Computed values

1. cadmium tin bromide (CdSnBr4) (C2/m, No. 12): DFT-LDA lowest optical phonon at the zone centre (negative if imaginary) 41.44 cm⁻¹
2. Ge2CO2 (I-4m2): DFT-LDA lowest optical phonon at the zone centre (negative if imaginary) 178.4 cm⁻¹
3. ordered Cd0.25Mg0.75S0.5Se0.5 (P3m1, No. 156): PET-OMAD-S (machine-learned potential) lowest optical phonon at the zone centre (negative if imaginary) 34.27 cm⁻¹
4. magnesite (MgCO3) (R-3c), +1% biaxial strain in the (0001) plane: PET-MAD-S 1.6 (machine-learned potential) lowest optical phonon at the zone centre (negative if imaginary) 210.0 cm⁻¹
5. ordered HfS0.5Se1.5 (P3m1, No. 156): PET-OMat-S+D3(BJ) (machine-learned potential) lowest optical phonon at the zone centre (negative if imaginary) 25.74 cm⁻¹
6. 3R-RhCuO2, biaxially strained by +3.6% in the (0001) plane: PET-OMAD-S (machine-learned potential) lowest optical phonon at the zone centre (negative if imaginary) 124.0 cm⁻¹
7. orthorhombic barium titanate, under 6 GPa pressure: GGA-PBE lowest optical phonon at the zone centre (negative if imaginary) -82.81 cm⁻¹, mean electronic relative permittivity 6.047, long-wavelength refractive index (mean over directions) 2.459 [experimental value: BaTiO3 (P4mm) at ambient pressure: electronic permittivity 5.76 (approximate, square of visible refractive index 2.4); BaTiO3 (orthorhombic, Amm2) at ambient pressure: refractive index 2.395 (at 589 nm, least principal value)]
8. hexagonal tungsten disulfide, biaxially strained by -1.5% in the (0001) plane: GFN1-xTB (tight binding) lowest optical phonon at the zone centre (negative if imaginary) 23.34 cm⁻¹
9. bismuth tellurochloride (P6_3mc, No. 186): DFT-LDA lowest optical phonon at the zone centre (negative if imaginary) 24.72 cm⁻¹
10. carbon (Fd-3m, No. 227), biaxially strained by +1% in the (111) plane: GGA-PBEsol lowest optical phonon at the zone centre (negative if imaginary) 1272 cm⁻¹, mean electronic relative permittivity 5.906, long-wavelength refractive index (mean over directions) 2.430, birefringence (extraordinary less ordinary index) -0.027 [experimental value: unstrained C (Fd-3m): electronic permittivity 5.7; unstrained C (diamond, Fd-3m): refractive index 2.4 (visible); unstrained C (graphite, P63/mmc): size of the birefringence 0.5 (single crystal)]
11. titanium tin sulfide (TiSnS4) (Imma, No. 74): GGA-PBE lowest optical phonon at the zone centre (negative if imaginary) -141.8 cm⁻¹
12. zinc-blende indium arsenide, -0.75% [111] uniaxial strain: PET-OMat-S+D3(BJ) (machine-learned potential) lowest optical phonon at the zone centre (negative if imaginary) 209.5 cm⁻¹